Sr2GaOsO6 [R-3m]
functional: r2SCAN+rVV10
net magnetic moment: 0.30 μB/atom

Sr2Fe2OS2F2 [I4/mmm]
functional: r²SCAN
largest atomic moment: 3.21 μB
magnetisation: 0.00 T
lead of parallel spins over the best other order: -32 meV per magnetic atom
measured: ordered moment = 3.3 μB (for Fe, 12 K, neutron powder diffraction)

CuMnKAs2 [I-4m2]
functional: r²SCAN
volume: 22.0 Å³/atom

Al2SnAs2Se [R3m]
functional: HSE06
theoretical band gap: 0.62 eV

Sr2PdWO6 [Fm-3m]
functional: r²SCAN
formation energy: -2.36 eV/atom

ordered W0.5Mo0.5O3 [P3]
functional: the Bethe-Salpeter equation (on r2SCAN's bands)
binding energy of the lowest singlet exciton by the Bethe-Salpeter equation: 0.587 eV
separation of the lowest singlet from the first that isn't dark: 49 meV
height of the lowest singlet exciton above the lowest triplet: 319.7 meV

PtNa2S3 [C2/m]
functional: PBE
formation energy: -0.73 eV/atom

In2AuAsTe2 [C222]
functional: r2SCAN+rVV10
volume: 31.5 Å³/atom

Ta5C2PS2 [P3m1]
functional: r2SCAN+rVV10
formation energy: -0.94 eV/atom

WMnRbBr6 [Pmma]
functional: r2SCAN+U+rVV10
largest atomic moment: 4.52 μB
magnetisation: 0.00 T

VTlKO4 [P-3m1], NM calculation
functional: r2SCAN+U
formation energy: -1.98 eV/atom

PbCaTeO6 [P312]
functional: r²SCAN
bulk modulus: 98 GPa

Sc2CuSi2 [P4/mbm]
functional: r²SCAN
formation energy: -0.69 eV/atom

MnGdSrO4 [I4mm], double counting: following, kelvin: 600
functional: PBEsol+DMFT at 600 K
magnetic ions' share of the states at the poorer edge of the gap by DMFT, taken as 0 if there is no gap or a wide band sets it: 60 %

Zn11Ir6Ce2 [R-3m]
functional: PBE
formation energy: -0.36 eV/atom

Be4ZrCa2Si2 [P-3m1], NM calculation
functional: r²SCAN
volume: 17.2 Å³/atom

Ga4TlP5 [I-4]
functional: r2SCAN+rVV10
density: 4.98 g/cm³
energy above competing phases: 53 meV/atom
cohesive energy: 3.59 eV/atom

Ti2BiKO6 [R3]
functional: HSE06
theoretical least direct gap: 4.12 eV
measured: K0.5Bi0.5TiO3 (alloy, P4mm): optical gap = 3.01 eV (ceramic, direct, UV-visible)

Be5Mn9Si13 [I4mm], double counting: fixed, kelvin: 600
functional: PBEsol+DMFT at 600 K with a fixed double counting
magnetic ions' share of the states at the poorer edge of the gap by DMFT, taken as 0 if there is no gap or a wide band sets it: 0.0 %
mean lasting moment of the Mn atoms by DMFT: 0.2 μB

RuBe [P63/mmc]
functional: r²SCAN
net magnetic moment: 0.00 μB/atom

ordered Ba0.2Sr0.8O [R-3m]
functional: HSEsol
theoretical least direct gap: 4.12 eV
density: 5.44 g/cm³
energy above competing phases: 14 meV/atom

rutile tin dioxide [P42/mnm]
functional: r2SCAN+rVV10
volume: 12.0 Å³/atom
measured: volume = 11.92 Å³/atom (diffraction)

GaGeAsSe [P-3m1]
functional: r2SCAN+rVV10
formation energy: -0.36 eV/atom

iron(II) oxide [P2]
functional: r2SCAN+U
volume: 10.3 Å³/atom
measured: FeO (R-3m): volume = 10.04 Å³/atom (12 K, diffraction)

NbKS2 [P63/mmc]
functional: PBE
formation energy: -1.20 eV/atom

NiCrB2O6 [R-3]
functional: r2SCAN+U
volume: 8.7 Å³/atom

Pt6PrB2 [P6/mmm]
functional: r²SCAN
density: 15.30 g/cm³
energy above competing phases: 457 meV/atom
states at Fermi level: 0.72 per eV per atom

ScNaO2 [P63/mmc]
functional: r²SCAN
theoretical least direct gap: 3.77 eV

LiLaNi4Si3 [Cmcm]
functional: r²SCAN
density: 6.01 g/cm³
energy above competing phases: 13 meV/atom
cohesive energy: 4.87 eV/atom
states at Fermi level: 0.54 per eV per atom

MgMnO2(OH)2 [Pm]
functional: r²SCAN
theoretical least direct gap: 2.19 eV

Th3Ni2RhAl3 [P-62m], no spin
functional: r²SCAN
volume: 19.7 Å³/atom

BaO4H2 [P-1]
functional: r²SCAN
net magnetic moment: 0.00 μB/atom